HSE06 predicts that hexagonal SrRh3Zn2 intermetallic in P6/mmm has an atomic volume of 17.5 Å³/atom. rigid-ion Morse (force field) predicts that orthorhombic Mg2GeO4 in Cmc21 has an atomic volume of 9.6 Å³/atom. In the lab, Mg2GeO4 (Fd-3m) shows a volume of 10.01 Å³/atom (diffraction).